Computed values

In experiments on unstrained MoP (P-6m2), the volume is 14.35 Å³/atom (diffraction). According to PBE, molybdenum phosphide (P$\bar{6}$m2) ((0001) biaxial strain, ε = -2.4%) has a volume per atom of 14.0 Å³ per atom.
According to PBE, Sn$_{3}$GeSi$_{2}$N$_{8}$ (Pm) has a volume per atom of 14.0 Å³ per atom.
At the GFN1-xTB (tight binding) level, Ga$_{5}$AlAs$_{6}$ (Cm) ((001) biaxial strain, ε = +1%) shows a volume per atom of 23.9 Å³ per atom.
According to PET-OMAD-S (machine-learned potential), Ba$_{2}$CaTeO$_{6}$ (I4/m) has a volume per atom of 15.0 Å³ per atom.
When AuBe (P213) is measured, the volume is 12.71 Å³/atom (diffraction). At the LDA level, AuBe (Pm$\bar{3}$m) shows a volume per atom of 12.3 Å³ per atom.
At the GFN1-xTB (tight binding) level, Ga$_{4}$As$_{3}$P (Cm) ((001) biaxial strain, ε = -3%) shows a volume per atom of 22.7 Å³ per atom.
At the PET-MAD-S 1.6 (machine-learned potential) level, ZrWSe$_{4}$ (Pc) shows a volume per atom of 22.3 Å³ per atom.
At the PBEsol level, InCuH$_{2}$O$_{2}$ (C2) (at p = 12 GPa) shows a volume per atom of 9.3 Å³ per atom.
According to r²SCAN+rVV10, magnesium gallate (I4/mmm) has a volume per atom of 10.3 Å³ per atom.
In experiments on Co (Fm-3m), the volume is 11.17 Å³/atom (diffraction). At the PBE level, Co (Im-3m) shows a volume per atom of 11.1 Å³ per atom.
According to PBE+U, GdAlB$_{4}$ (Cmmm) has a volume per atom of 10.4 Å³ per atom.
According to PBEsol, BaFe$_{2}$HfO$_{6}$ (R3) has a volume per atom of 12.1 Å³ per atom.